First-principles data

At the DFT-PBEsol level, TaW2CN2 in P3m1 shows a density of 15.68 g/cm3, a mean nearest-neighbour distance of 2.177 Å, a lattice constant a of 2.901 Å, a lattice constant c of 8.556 Å and an avg. NN distance at the Ta site (6 neighbors) of 2.245 Å.
According to DFT-PBE, PdTe2 in Pa-3, cubic has a density of 8.022 g/cm3, a mean nearest-neighbour distance of 2.767 Å, a lattice constant a of 6.690 Å and an avg. NN distance at the Te site (4 neighbors) of 2.819 Å. Experimentally, PdTe2 (Cd(OH)2 (C6) type, P-3m1) has a density of 8.33 g/cm³ (single crystal, pycnometry).
At the DFT-PBEsol level, CaAl2Ge2 in P-3m1, trigonal shows a density of 3.757 g/cm3, a mean nearest-neighbour distance of 2.629 Å, a lattice constant a of 4.164 Å, a lattice constant c of 7.042 Å and an avg. NN distance at the Ca site (6 neighbors) of 3.010 Å. As measured, it has a = 4.175, c = 7.173 Å (powder, X-ray diffraction).
At the DFT (r2SCAN) level, Ga3ScO6 in R-3, rhombohedral (29% unlike-species pairs, R-3 ordering) shows a density of 5.733 g/cm3, a mean nearest-neighbour distance of 1.941 Å, a lattice constant a of 5.072 Å and a lattice constant c of 27.31 Å.
At the DFT (LDA) level, MgZn2Se3 in P3m1, trigonal shows a density of 4.739 g/cm3, a mean nearest-neighbour distance of 2.434 Å, a lattice constant a of 4.006 Å, a lattice constant c of 9.882 Å and an avg. NN distance at the Se site (4 neighbors) of 2.460 Å.
At the DFT-PBE level, AgPb3 in Pm-3m, cubic shows a density of 10.64 g/cm3, a mean nearest-neighbour distance of 3.427 Å, a lattice constant a of 4.847 Å and an avg. NN distance at the Pb site (12 neighbors) of 3.427 Å.
At the DFT-PBEsol level, Fe6PtNi in P-6m2 shows a density of 11.32 g/cm3, a mean nearest-neighbour distance of 2.411 Å, a lattice constant a of 5.008 Å, a lattice constant c of 3.977 Å and an avg. NN distance at the Fe site (12 neighbors) of 2.476 Å.
According to DFT (r2SCAN), CsI in Fm-3m has a density of 3.643 g/cm3, a mean nearest-neighbour distance of 3.898 Å, a lattice constant a of 7.795 Å and an avg. NN distance at the Cs site (6 neighbors) of 3.898 Å. As measured, it has a = 7.66 Å (β, rock-salt). As measured, CsI (cubic, Pm-3m) has a density of 4.51 g/cm³ (298 K).